{"compound": "Te2Se", "space_group": "P63mc", "method": "rev-vdW-DF2", "density [g/cm³]": 6.17, "energy above competing phases [meV/atom]": 45}
{"compound": "In4Sb2S9", "space_group": "P-3c1", "method": "r²SCAN", "lattice thermal conductivity along a at 300 K by the Boltzmann equation in r2SCAN [W/(m K)]": 1.06, "lattice thermal conductivity along b at 300 K by the Boltzmann equation in r2SCAN [W/(m K)]": 1.06, "lattice thermal conductivity along c at 300 K by the Boltzmann equation in r2SCAN [W/(m K)]": 1.36, "free path beyond which half of the heat is carried at 300 K by the Boltzmann equation in r2SCAN [nm]": 13.3, "mean lattice thermal conductivity with one isotope of each element at 300 K by the Boltzmann equation in r2SCAN [W/(m K)]": 1.16, "share of the heat-carrying phonons' scattering that is by four-phonon collisions at 300 K by the Boltzmann equation in r2SCAN [%]": 11.3}
{"compound": "orthorhombic Ti₃S", "space_group": "Cmcm", "method": "G0W0@r²SCAN", "lifetime of electrons at 2 eV by G0W0 [fs]": 4.7, "inelastic mean free path of electrons at 2 eV by G0W0 [nm]": 1.1, "inelastic mean free path of electrons at 5 eV by G0W0 [nm]": 0.3, "lifetime of holes at 2 eV by G0W0 [fs]": 3.4, "inelastic mean free path of holes at 2 eV by G0W0 [nm]": 0.5}
{"compound": "SrCa5O6", "space_group": "C2/m", "system": "temperature: 600, mass of: Sr, mass: 40.1", "method": "Boltzmann equation in PET-MAD, on a structure that the potential relaxed and DFT didn't, with Sr's mass set to 40.1", "mean lattice thermal conductivity at 600 K by the Boltzmann equation in a learned potential, with one element's mass changed [W/(m K)]": 5.55, "lattice thermal conductivity in its best direction at 600 K by the Boltzmann equation in a learned potential, with one element's mass changed [W/(m K)]": 6.41, "lattice thermal conductivity in its worst direction at 600 K by the Boltzmann equation in a learned potential, with one element's mass changed [W/(m K)]": 4.56, "ratio of the best direction's lattice thermal conductivity to the worst's at 600 K by the Boltzmann equation in a learned potential, with one element's mass changed": 1.41, "mean lattice thermal conductivity with one isotope of each element at 600 K by the Boltzmann equation in a learned potential, with one element's mass changed [W/(m K)]": 5.57, "mean width of the phonons, as a share of their frequency, at 600 K by the Boltzmann equation in a learned potential, with one element's mass changed [%]": 4.88}
{"compound": "2H-TaTe2", "space_group": "P63/mmc", "measured": "TaTe2 (C2/m): volume 26.32 Å³/atom (diffraction)", "method": "rev-vdW-DF2", "volume [Å³/atom]": 27.0}
{"compound": "trigonal SrCa₂P₂(0001) slab", "space_group": "P3̄m1", "method": "r²SCAN", "ionization energy [eV]": 3.08}
{"compound": "BaV3O8", "space_group": "P21/m", "system": "gap: HSE06, wavelength: 365, thickness: 500", "method": "r²SCAN+U", "calculated Kane energy of the transition across the least direct gap [eV]": 0.11}
{"compound": "zinc-blende GaN", "space_group": "F4̄3m", "system": "carriers: electrons", "method": "PBEsol, with the gap widened to HSE06's", "electronic permittivity with the gap widened to HSE06's": 5.2, "static permittivity with the gap widened to HSE06's": 9.9}
{"compound": "orthorhombic SbO(AsO₄)", "space_group": "P2₁2₁2₁", "system": "(010) surface", "method": "r²SCAN", "surface energy [J/m2]": 1.06}
{"compound": "α-B₂O₃", "space_group": "P3₁21", "method": "r²SCAN", "lattice thermal conductivity in its best direction at 300 K by the Boltzmann equation in r2SCAN [W/(m K)]": 11.12}
{"compound": "orthorhombic ThSe₂", "space_group": "Pnma", "method": "r²SCAN+rVV10", "formation energy [eV/atom]": -2.04}
{"compound": "orthorhombic CrSbO₄", "space_group": "Cmmm", "method": "Boltzmann equation in r²SCAN+U", "share of the lattice thermal conductivity that is tunnelling between modes at 300 K by the Boltzmann equation in r2SCAN+U [%]": 0.32, "mean width of the phonons, as a share of their frequency, in r2SCAN+U at 300 K [%]": 0.6}
{"compound": "L10 FePd(201) slab", "method": "r²SCAN", "surface energy [J/m2]": 1.92}
{"compound": "hexagonal Sc₆FeTe₂", "space_group": "P6̄2m", "method": "r²SCAN", "volume [Å³/atom]": 22.0}
{"compound": "trigonal YZnAlGe₂", "space_group": "P3m1", "method": "r²SCAN", "formation energy [eV/atom]": -0.52}
{"compound": "orthorhombic MgGaF₅", "space_group": "C222₁", "method": "r²SCAN", "lattice thermal conductivity in its best direction at 300 K by the Boltzmann equation in r2SCAN [W/(m K)]": 6.96}
{"compound": "orthorhombic LiSr₂AlGe₂", "space_group": "Ibam", "method": "r²SCAN+rVV10", "volume [Å³/atom]": 24.0}
{"compound": "Fe11Co5", "space_group": "P4/mmm", "system": "(210) surface", "method": "r²SCAN", "surface energy [J/m2]": 2.82}
{"compound": "rhombohedral Y₂AgZn₁₆", "space_group": "R3m", "method": "r²SCAN", "volume [Å³/atom]": 15.6}
{"compound": "tetragonal Cu₂GaAlTe₄", "space_group": "I4̄", "method": "derived from AMSET without the carriers' screening of phonons (r²SCAN's bands fitted to HSE06's, with spin-orbit coupling), and from the phonons' Boltzmann equation (r²SCAN+rVV10)", "peak figure of merit with holes at 600 K for the lattice scaled from 300 K": 0.246}
{"compound": "tetragonal CaGaN", "space_group": "P4/nmm", "system": "temperature: 300", "method": "Boltzmann equation in PET-MAD, on a structure that the potential relaxed and DFT didn't", "mean lattice thermal conductivity at 300 K by the Boltzmann equation in a learned potential [W/(m K)]": 3.71, "lattice thermal conductivity in its best direction at 300 K by the Boltzmann equation in a learned potential [W/(m K)]": 4.28, "lattice thermal conductivity in its worst direction at 300 K by the Boltzmann equation in a learned potential [W/(m K)]": 2.59, "ratio of the best direction's lattice thermal conductivity to the worst's at 300 K by the Boltzmann equation in a learned potential": 1.65, "mean lattice thermal conductivity with one isotope of each element at 300 K by the Boltzmann equation in a learned potential [W/(m K)]": 3.77, "mean width of the phonons, as a share of their frequency, at 300 K by the Boltzmann equation in a learned potential [%]": 2.17}
{"compound": "Cu3TaTe4", "space_group": "P-43m", "method": "HSEsol", "volume [Å³/atom]": 25.8}
{"compound": "orthorhombic SrHfO₃", "space_group": "Pnma", "method": "r²SCAN+rVV10", "net magnetic moment [μB/atom]": 0.00}
{"compound": "orthorhombic Y₃AlS₆", "space_group": "Cmc2₁", "method": "derived from AMSET without the carriers' screening of phonons (r²SCAN's bands fitted to HSE06's, with spin-orbit coupling), and from the phonons' Boltzmann equation (r²SCAN+rVV10)", "peak figure of merit with electrons at 900 K for the lattice scaled from 300 K": 0.28}
{"compound": "orthorhombic BaTe₂O₆", "space_group": "Cmcm", "method": "r²SCAN", "lattice thermal conductivity along a at 300 K by the Boltzmann equation in r2SCAN [W/(m K)]": 2.57, "lattice thermal conductivity along b at 300 K by the Boltzmann equation in r2SCAN [W/(m K)]": 0.71, "lattice thermal conductivity along c at 300 K by the Boltzmann equation in r2SCAN [W/(m K)]": 2.16, "free path beyond which half of the heat is carried at 300 K by the Boltzmann equation in r2SCAN [nm]": 2.8, "mean lattice thermal conductivity with one isotope of each element at 300 K by the Boltzmann equation in r2SCAN [W/(m K)]": 1.82, "share of the heat-carrying phonons' scattering that is by four-phonon collisions at 300 K by the Boltzmann equation in r2SCAN [%]": 14.5}
{"compound": "rhombohedral Pt₃Au₂", "space_group": "R3̄m", "method": "r²SCAN", "spin polarisation of the current, negative for the minority spin [%]": 0.00, "lowest plasma frequency of any direction [eV]": 5.84, "highest plasma frequency of any direction [eV]": 7.19, "resistivity times mean free path [10⁻¹⁶ Ω m²]": 6.6, "resistivity times mean free path, along the best axis [10⁻¹⁶ Ω m²]": 5.7, "resistivity times mean free path, along the worst axis [10⁻¹⁶ Ω m²]": 10.1}
{"compound": "rhombohedral RbLuO₂", "space_group": "R3̄m", "method": "r²SCAN", "bulk modulus [GPa]": 94}
{"compound": "cubic NbMo₃(210) slab", "space_group": "Fm3̄m", "method": "r²SCAN+rVV10", "work function [eV]": 4.11}
{"compound": "orthorhombic Ti₃PtN(023) slab", "space_group": "Cmcm", "method": "r²SCAN", "surface energy [J/m2]": 2.30}
{"compound": "orthorhombic Sr₇Tl₃N₂", "space_group": "Cmmm", "method": "r²SCAN", "largest atomic moment [μB]": 0.26, "magnetisation [T]": 0.00, "size of the spin polarisation at Fermi level [%]": 0.00, "lead of parallel spins over the best other order [meV per magnetic atom]": -19}
{"compound": "tetragonal ScNi₂Si₂", "space_group": "I4/mmm", "method": "GGA-PBEsol", "resistivity at 300 K of a square wire 8 nm wide [μΩ cm]": 17.2}
{"compound": "xanthiosite (Ni3(AsO4)2)", "space_group": "P21/c", "measured": "Ni3(AsO4)2 (phase not stated): formation enthalpy -1849.3 kJ/mol (298.15 K)", "method": "r²SCAN+U", "formation energy [eV/atom]": -1.41}